When Ag2MgGeTe4 [I-42m, no. 121] (lattice fixed to that of K2MgGeTe4) is calculated with PBEsol, the frequency of the lowest Γ-point optical mode (negative values denote imaginary frequencies) is -77.69 cm⁻¹.
In experiments on CdSe (P63mc), the band gap is 1.75 eV (n-type). When wurtzite CdSe is calculated with HSE06, the calculated band gap is 1.58 eV.
When Y6WO12 [R-3, no. 148] (+3% biaxial strain in (11-20), no Poisson relaxation) is calculated with PBEsol (remark: without LO-TO splitting), the highest optical phonon frequency at Γ is 741 cm⁻¹.
We ran HSE06 on BaSrCdAs2 [Cmc2_1, no. 36] (-3% biaxial strain in (001), no Poisson relaxation) and found that its frequency of the lowest Γ-point optical mode (negative values denote imaginary frequencies) is 64.30 cm⁻¹.
We ran EAM (force field) on hcp Ag [P63/mmc] (+2.25% shear strain between [11-20] and [0001]) (remark: without LO-TO splitting) and found that its highest optical phonon frequency at Γ is 172 cm⁻¹.
We ran PBEsol on CdZn3Se3Te [P3m1, no. 156] (uniaxially strained by -0.75% along [11-20]) and found that its V/N is 25.0 A^3/atom.
When Ag2SnPbBr6 [Cm, no. 8] (biaxially strained by -1% in the (001) plane) is calculated with r2SCAN, the frequency of the lowest Γ-point optical mode (negative values denote imaginary frequencies) is 16.33 cm⁻¹, the average ε_∞ is 4.059 and the static refractive index n(0) averaged over directions is 2.015.
We ran PBEsol on Al4CSO3 [Cmc2_1, no. 36] and found that its average ε_∞ is 4.125 and its static refractive index n(0) averaged over directions is 2.031.
We ran TM on TiAsH [F-43m] and found that its formation energy from the elements is 0.03 eV/atom.
We ran PET-OMat-S (machine-learned potential) on PrMn2SiGe [Cmcm, no. 63] and found that its formation energy from the elements is -0.53 eV/atom.
We ran HSE06 on B2PSb [P-4m2, no. 115] (shear strain of +3.38% between the [110] and [001] directions) and found that its calculated direct band gap is 1.281 eV.
When TiTaAl2 [Cmmm, no. 65] is calculated with PET-OMAD-S (machine-learned potential), the formation energy from the elements is -0.33 eV/atom.
When AgTlTe [Cmcm, no. 63] is calculated with WC (remark: doubtful: the gap is so narrow that the bands may be inverted), the electron effective mass is 0.08 m0.
When Rh6GaSn [Cmmm, no. 65] is calculated with r2SCAN, the V/N is 14.5 A^3/atom.
We ran PBEsol on HSE06 bands + SOC on Sc2GaAlN4 [I-4] (+1.6% biaxial strain in the (001) plane) and found that its isotropic average of the electron mobility at T = 300 K is 55.46 cm2/V·s, its average electron mobility in the strained plane at 300 K is 56.66 cm2/V·s and its out-of-plane electron mobility at 300 K under in-plane strain is 53.07 cm2/V·s.
We ran PET-MAD-S 1.6 (machine-learned potential) on Bi2O2S [Pnnm, no. 58] (uniaxially strained by +0.5% along [001]) and found that its frequency of the lowest Γ-point optical mode (negative values denote imaginary frequencies) is 14.85 cm⁻¹.
When Ca3Ga2P4 [C2/c] is calculated with r2SCAN+SOC, the V/N is 22.3 A^3/atom.
When YGa4N5 [I4/m, no. 87] is calculated with PBEsol, the V/N is 10.6 A^3/atom.
We ran WC on ScZrRuCo [F-43m] (on the lattice of ScZrRuIr) (remark: doubtful) and found that its mean Fermi velocity ⟨v_F⟩ is 3.734 10⁵ m/s.
Measurements on unstrained Cu2ZnGeSe4 (I-4) find a band gap of 1.38 eV (powder, diffuse reflectance). We ran HSE06 on stannite Cu2ZnGeSe4 (uniaxially strained by -1.2% along [100]) and found that its calculated band gap is 0.87 eV.
We ran Stillinger-Weber (force field) on Hg5STe4 [Imm2, no. 44] and found that its V/N is 31.7 A^3/atom.
When NaLi2BrI2 [I4/mmm] (at 2 GPa) is calculated with r2SCAN, the frequency of the lowest Γ-point optical mode (negative values denote imaginary frequencies) is 50.49 cm⁻¹, the average ε_∞ is 3.567, the static refractive index n(0) averaged over directions is 1.889 and the refractive index difference n_e − n_o is -0.021.
We ran r2SCAN+D3(BJ)-ATM on thortveitite (Sc2Si2O7) [C2/m] (-3% biaxial strain in the (100) plane) and found that its calculated direct band gap is 5.382 eV.
We ran PBEsol on Rh3Al [P6_3/mmc, no. 194] and found that its density of states N(E) averaged over approximately E_F ± 0.2 eV is 0.775 states/eV per atom.